DFT results

According to WC, PbSi2CGe2 (P3m1) (+2% biaxial strain in the (11-20) plane) has a calculated band gap Eg of 0.0 eV.
According to rVV10, trigonal NbTiSSe₃ (P3m1) has a calculated band gap Eg of 0.0 eV.
At the revPBE0 level, cubic Al₄N₃P (P-43m) (P = 4 GPa) (remark: doubtful) shows a calculated band gap Eg of 1.3 eV.
At the HSE level, In3GaAlN5 (R3m) shows a calculated band gap Eg of 1.1 eV.
According to GW (G0W0@r2SCAN), Cd2ZnS3 (Cmc21) has a calculated band gap Eg of 2.5 eV.
At the HSEsol level, orthorhombic Nb₅Mo (Cmmm) (-3.6% [010] uniaxial strain) shows a calculated band gap Eg of 0.0 eV.
According to r²SCAN, trigonal InMnVCl₆ (P312) has a calculated band gap Eg of 0.0 eV.
According to WC, tetragonal MgIn₈ (I4/mmm) has a calculated band gap Eg of 0.0 eV.
At the HSE06+D3(BJ) level, tetragonal Zr₃Te₂ (I4/mmm) shows a calculated band gap Eg of 0.0 eV.
At the r²SCAN level, monoclinic SnSi₂Ge₄C (Pm) shows a calculated band gap Eg of 0.0 eV.
At the LDA level, CdHgSe2 (P-4m2) shows a calculated band gap Eg of 0.0 eV.
At the HSE level, monoclinic AlB₃P₄ (Cm) ((010) biaxial strain, ε = +1.6%) shows a calculated band gap Eg of 1.1 eV.
At the HSE level, Li2BeSnTe4 (I-4) shows a calculated band gap Eg of 1.7 eV.
According to HISS, hexagonal Ni₃InSn₂ (P6/mmm) has a calculated band gap Eg of 0.0 eV.
According to HISS, trigonal Ga₆P₂As₃Sb (P3m1) (using the Al₆P₂As₃Sb cell parameters) has a calculated band gap Eg of 0.6 eV.
At the SCAN level, KRhS2 (P-3m1) shows a calculated band gap Eg of 1.5 eV.
At the DD-RSH-CAM level, orthorhombic NaAgTe (Cmme) shows a calculated band gap Eg of 2.7 eV.
According to GGA-PBEsol, rhombohedral ordered EuSe₀.₂₅Te₀.₇₅ (R-3m) has a calculated band gap Eg of 0.0 eV.
According to GGA-PBEsol, trigonal TiNbSnC (P-3m1) has a calculated band gap Eg of 0.0 eV.
At the evGW0@PBEsol level, orthorhombic Cs₂PtSSe (Imm2) shows a calculated band gap Eg of 2.4 eV.
At the PBEsol+D3(BJ) level, monoclinic ordered GaP₀.₅As₀.₅ (C2/m) shows a calculated band gap Eg of 0.4 eV. In experiments on GaP0.5As0.5 (alloy, F-43m), the band gap is 2.0 eV (300 K).
At the HSE level, SnHgTeSe (Cm) shows a calculated band gap Eg of 0.8 eV.
At the HSE level, orthorhombic Ba₂Se₃ (Cmc2₁) shows a calculated band gap Eg of 2.2 eV.
According to DD-r2SCANH, orthorhombic ordered BaMgSe₀.₅S₁.₅ (Pmm2) (-1% [001] uniaxial strain) has a calculated band gap Eg of 3.8 eV.
At the vdW-DF3-opt1 level, cubic LaCu₄In (F-43m) ((001) biaxial strain, ε = +2%) shows a calculated band gap Eg of 0.0 eV.
According to PBE0, BSi2As (I-42d) (+1.5% biaxial strain in the (001) plane) has a calculated band gap Eg of 1.3 eV.
According to HSE, trigonal HfPt₄Se₉Te (P3m1) has a calculated band gap Eg of 0.0 eV.
At the HISS level, monoclinic YVOSe₂ (C2/m) (P = 10 GPa) (remark: doubtful) shows a calculated band gap Eg of 0.4 eV.
According to DD-RSH-CAM, Cs4AuHCl2 (P2/m) (+0.5% uniaxial strain along [010]) has a calculated band gap Eg of 4.9 eV.
According to WC, tetragonal HfTaZnGa (I-4m2) has a calculated band gap Eg of 0.0 eV.
At the evGW0@r2SCAN level, rhombohedral Ba₃Be₃AsP₂H₃ (R3) shows a calculated band gap Eg of 2.4 eV.
According to BEEF-vdW, hexagonal YNiRh (P-6m2) (using the YNiCu cell parameters) has a calculated band gap Eg of 0.0 eV.